Calculated properties

- NbPI (P-6m2): DFT (r2SCAN) density of states within about 0.2 eV of the Fermi level 0.486 states/eV per atom
- tetragonal Al$_2$Ir (P4/mmm): MS2 density of states within about 0.2 eV of the Fermi level 0.326 states/eV per atom, mean Fermi velocity 8.395 10⁵ m/s
- orthorhombic AlGaNSb (Pmm2): PBE+D3(BJ) density of states within about 0.2 eV of the Fermi level 0.306 states/eV per atom, mean Fermi velocity 7.699 10⁵ m/s
- trigonal Al$_2$C$_2$Nb$_3$Zr (P3m1), external pressure of 1.5 GPa: SCAN density of states within about 0.2 eV of the Fermi level 0.367 states/eV per atom
- orthorhombic Cu$_5$NiSn$_2$ (Amm2), under biaxial strain of -3% in the (010) plane: WC density of states within about 0.2 eV of the Fermi level 0.386 states/eV per atom
- rhombohedral AlCoTi$_2$ (R3m), keeping the CoCu$_2$Al lattice: DFT (PBE) (remark: doubtful) density of states within about 0.2 eV of the Fermi level 0.997 states/eV per atom
- rhombohedral Nb$_2$P$_5$Ta$_2$W (R$\bar{3}$m): DFT (PBE) density of states within about 0.2 eV of the Fermi level 0.705 states/eV per atom
- B32 InLi: DFT (LDA) density of states within about 0.2 eV of the Fermi level 0.175 states/eV per atom, mean Fermi velocity 6.150 10⁵ m/s
- rutile O$_2$W (P4$_2$/mnm): LAK density of states within about 0.2 eV of the Fermi level 0.240 states/eV per atom
- tetragonal NbO$_6$Zr$_2$ (I4/mmm), under biaxial strain of +2.4% in the (110) plane: DFT (PBEsol) density of states within about 0.2 eV of the Fermi level 0.538 states/eV per atom, energy relative to the unstrained cell 21.09 meV/atom, mean in-plane stress, positive in tension 13.06 GPa
- orthorhombic AgW$_4$ (Fmmm), biaxially strained by +2.4% in the (001) plane, cell otherwise fixed: DFT (PBEsol) density of states within about 0.2 eV of the Fermi level 0.588 states/eV per atom
- rhombohedral BrMn$_2$P (R3m), external pressure of 1.5 GPa: rev-vdW-DF2 (remark: doubtful) density of states within about 0.2 eV of the Fermi level 0.540 states/eV per atom, spin polarisation near the Fermi level -20.85 %
- orthorhombic NiSi$_2$Zr (Pmn2$_1$), under biaxial strain of +0.75% in the (100) plane: DFT (PBE) density of states within about 0.2 eV of the Fermi level 0.288 states/eV per atom, energy relative to the unstrained cell 1.142 meV/atom, mean in-plane stress, positive in tension 1.576 GPa
- PtNiSi4 (R-3m), on the lattice of CoNiSi4: DFT (PBEsol) density of states within about 0.2 eV of the Fermi level 0.277 states/eV per atom
- orthorhombic Cu$_6$GaPb (Pmm2): DFT (r2SCAN) density of states within about 0.2 eV of the Fermi level 0.282 states/eV per atom
- hexagonal MoS$_4$V (P$\bar{6}$m2), biaxially strained by -2.4% in the (0001) plane, cell otherwise fixed: PBE+D3(BJ) density of states within about 0.2 eV of the Fermi level 0.366 states/eV per atom, spin polarisation near the Fermi level -20.72 %, largest spin moment on one atom 0.467 μB, energy relative to the unstrained cell 16.42 meV/atom, mean in-plane stress, positive in tension -6.709 GPa
- trigonal Al$_2$O$_6$TiY (P$\bar{3}$m1), +6.75% shear, axes [1$\bar{1}$00] and [0001]: PW91 (remark: doubtful: the average over energy may be far from the value at the Fermi level itself, and can even change the other way) density of states within about 0.2 eV of the Fermi level 0.256 states/eV per atom
- tetragonal Al$_2$Cu (I4/mmm): DFT (PBE) density of states within about 0.2 eV of the Fermi level 0.346 states/eV per atom, mean Fermi velocity 11.47 10⁵ m/s
- monoclinic B$_3$InSb$_4$ (Pm): revPBE density of states within about 0.2 eV of the Fermi level 0.146 states/eV per atom
- L12 Pt$_3$Ti (Pm$\bar{3}$m): optB88-vdW (remark: doubtful) density of states within about 0.2 eV of the Fermi level 0.467 states/eV per atom, mean Fermi velocity 2.309 10⁵ m/s
- tetragonal MoNiTi$_2$ (P4/mmm): WC density of states within about 0.2 eV of the Fermi level 0.912 states/eV per atom, mean Fermi velocity 2.932 10⁵ m/s
- monoclinic Fe$_3$Se$_4$ (C2/m): DFT (PBE) density of states within about 0.2 eV of the Fermi level 0.833 states/eV per atom, spin polarisation near the Fermi level -24.30 %, largest spin moment on one atom 1.333 μB [lab value: ordered moment 2.89 μB (monoclinic Cr3S4 type, powder, for Fe, 4.2 K, neutron diffraction)]
- tetragonal NbO$_6$RuSr$_2$ (I4/m): revPBE density of states within about 0.2 eV of the Fermi level 0.337 states/eV per atom, spin polarisation near the Fermi level -88.04 %, largest spin moment on one atom 0.744 μB
- monoclinic Nb$_3$Sc (P2/m): DFT (r2SCAN) density of states within about 0.2 eV of the Fermi level 1.256 states/eV per atom
- orthorhombic AuH$_4$In (Cmmm), external pressure of 4.5 GPa: DFT (r2SCAN) density of states within about 0.2 eV of the Fermi level 0.109 states/eV per atom
- monoclinic CoGe$_2$Pd (P2$_1$), under biaxial strain of -1% in the (001) plane: vdW-DF-cx density of states within about 0.2 eV of the Fermi level 0.502 states/eV per atom
- Ti3Co3Ge2Si (P-62m), -4.5% biaxial strain in the (0001) plane: DFT (PBEsol) density of states within about 0.2 eV of the Fermi level 0.584 states/eV per atom, largest spin moment on one atom 0.000 μB, mean in-plane stress, positive in tension -15.93 GPa
- hexagonal MoNbS$_4$ (P$\bar{6}$m2), under biaxial strain of +2.4% in the (0001) plane: DFT (LDA) density of states within about 0.2 eV of the Fermi level 0.450 states/eV per atom, energy relative to the unstrained cell 16.12 meV/atom, mean in-plane stress, positive in tension 6.054 GPa
- rhombohedral HfN$_4$V$_3$ (R$\bar{3}$m): DFT (PBEsol) density of states within about 0.2 eV of the Fermi level 0.701 states/eV per atom
- tetragonal ordered Ta$_{0.5}$Nb$_{0.5}$Co$_3$ (P4/mmm), under biaxial strain of -1.6% in the (001) plane: DFT (PBE) density of states within about 0.2 eV of the Fermi level 0.931 states/eV per atom
- Ti4CN (I-4m2), -0.5% biaxial strain in the (001) plane: DFT (PBEsol) density of states within about 0.2 eV of the Fermi level 0.512 states/eV per atom, energy relative to the unstrained cell 0.966 meV/atom, mean in-plane stress, positive in tension -2.418 GPa
- cubic AgF$_6$MnRb$_2$ (Fm$\bar{3}$m): RPBE density of states within about 0.2 eV of the Fermi level 0.218 states/eV per atom, spin polarisation near the Fermi level 100 %, largest spin moment on one atom 3.715 μB